Computed values

orthorhombic MnMgCaO<sub>4</sub> (Fmm2)
functional: mBJ
net magnetic moment μ: 0.00 μB/atom

LiV2ZnO6 (R3)
functional: DFT (r2SCAN)
net magnetic moment μ: 0.10 μB/atom

tetragonal RuMnLaSi<sub>2</sub> (I-4m2), under uniaxial strain of +3% in the [100] direction
functional: DFT-PBEsol
net magnetic moment μ: 0.49 μB/atom

ordered ReSe1.5Te0.5 (P3m1)
functional: DFT (r2SCAN)
net magnetic moment μ: 0.13 μB/atom

VSnTe4 (P2/m), on the lattice of VPtTe4
functional: DFT-PBE
remark: doubtful: the run may have ended in a false, metastable or unconverged electronic or spin state
net magnetic moment μ: 0.00 μB/atom

tetragonal Fe<sub>4</sub>CrB<sub>2</sub>Si (I4/mcm), at 5 GPa
functional: DFT-PBE
net magnetic moment μ: 0.72 μB/atom

Fe2CoPd (P4/mmm), -3% biaxial strain in the (001) plane
functional: DFT (r2SCAN)
net magnetic moment μ: 2.04 μB/atom

CrRuB (Pmma)
functional: DFT-PBE
net magnetic moment μ: 0.00 μB/atom

orthorhombic NiPtCo<sub>2</sub> (Cmmm)
functional: DFT (r2SCAN)
net magnetic moment μ: 1.25 μB/atom

tetragonal In<sub>5</sub>RhCe (P4/mmm), (001) in-plane biaxial strain of -1.2%
functional: DFT-PBEsol
net magnetic moment μ: 0.11 μB/atom

orthorhombic FeLu<sub>4</sub>LiO<sub>8</sub> (Cmmm)
functional: DFT (r2SCAN)
net magnetic moment μ: 0.00 μB/atom

trigonal CuAuCo (P3m1)
functional: PW91
net magnetic moment μ: 0.00 μB/atom

hexagonal Al<sub>3</sub>NiGd<sub>2</sub> (P6<sub>3</sub>/mmc)
functional: PBE+U
net magnetic moment μ: 2.54 μB/atom

orthorhombic VBaO<sub>2</sub>S (Pmm2), under uniaxial strain of +1.5% in the [010] direction
functional: DFT (r2SCAN)
net magnetic moment μ: 0.20 μB/atom

monoclinic FeAu<sub>2</sub>ScO<sub>4</sub> (C2/m), (001) in-plane biaxial strain of +1%
functional: DFT-PBE
net magnetic moment μ: 0.00 μB/atom

FeNi3B2 (Fmm2), +3% uniaxial strain along [010]
functional: AM05
remark: not the ground state
net magnetic moment μ: 0.36 μB/atom

orthorhombic VCuNa<sub>3</sub>O<sub>4</sub> (Cmcm)
functional: DFT (r2SCAN)
net magnetic moment μ: 0.00 μB/atom

hexagonal NiMnAs (P-62m), at 6 GPa
functional: revPBE
net magnetic moment μ: 0.83 μB/atom

VFeP2O8 (P21/m)
functional: DFT (r2SCAN)
net magnetic moment μ: 0.25 μB/atom

La2CuVO6 (P4/mmm)
functional: DFT-PBE
net magnetic moment μ: 0.08 μB/atom

tetragonal PtCoFe<sub>6</sub> (P4/mmm)
functional: DFT-PBE
net magnetic moment μ: 2.28 μB/atom

tetragonal FeZrRbAs<sub>2</sub> (I-4m2), antiferromagnetic order between adjacent (101) planes
functional: DFT-PBE
net magnetic moment μ: 0.00 μB/atom

monoclinic CuAu<sub>2</sub>Co (C2/m), ε<sub>biax</sub> = +2% in the (100) plane, all other strains zero
functional: RPBE
net magnetic moment μ: 0.47 μB/atom

Heusler AlNi<sub>2</sub>Mn
functional: DFT-PBEsol
net magnetic moment μ: 1.02 μB/atom

rhombohedral FeNi (R-3m)
functional: DFT-PBEsol
net magnetic moment μ: 1.60 μB/atom
expt.: Fe0.5Ni0.5 (alloy, Fm-3m): saturation moment per atom 1.65 μB (magnetisation)

tetragonal MnCuAgF<sub>6</sub> (P4<sub>2</sub>nm)
functional: PBE+U
net magnetic moment μ: 0.33 μB/atom

orthorhombic NbFePb<sub>2</sub>O<sub>6</sub> (Pmm2), antiferromagnetic order between adjacent (100) planes
functional: DFT-PBEsol
net magnetic moment μ: 0.00 μB/atom

orthorhombic CoMnF<sub>4</sub> (Cmm2)
functional: DFT-PBE
net magnetic moment μ: 0.00 μB/atom

NaCrGa4O8 (Pmna)
functional: PBE+U
net magnetic moment μ: 0.21 μB/atom

monoclinic NiMnFe<sub>2</sub> (P2/m), using the Fe<sub>2</sub>PtNi cell parameters
functional: DFT-PBE
net magnetic moment μ: 2.32 μB/atom

trigonal Sn<sub>3</sub>Ag<sub>5</sub>Co<sub>4</sub> (P3m1)
functional: DFT-PBEsol
net magnetic moment μ: 0.35 μB/atom

trigonal Ti<sub>2</sub>LuScO<sub>6</sub> (P-3m1), at 5 GPa
functional: TPSS
net magnetic moment μ: 0.10 μB/atom